compound, space group, functional, result, experiment
SrRu2GaGe, Fdd2, GGA-PBE, average volume per atom 21.0 Å3/atom, -
FeTiTa2O8, P2, GGA-PBE, average volume per atom 11.3 Å3/atom, -
Cu4TiSe4, P-43m, HSE06+D3, net spin moment 0.00 μB/atom, -
Tl2SiOF4, P4/mbm, r²SCAN, density 6.95 g/cc; E_hull (compound itself excluded from the hull) 98 meV/atom; cohesive energy 4.45 eV per atom, -
Co2ZnGeSi, P3m1, r²SCAN, G-modulus 79 GPa; Young's modulus 207 GPa, -
W3Re3Si2B, P-62m, r²SCAN, net spin moment 0.00 μB/atom, -
AuTaS3, Cmcm, r²SCAN, density 8.47 g/cc; E_hull (compound itself excluded from the hull) 42 meV/atom; cohesive energy 4.78 eV per atom; D(E_F) 0.01 per eV per atom, -
alpha-Sb2Te3, -, vdW-DF3-opt2, average volume per atom 32.5 Å3/atom, volume = 31.24 Å³/atom (diffraction)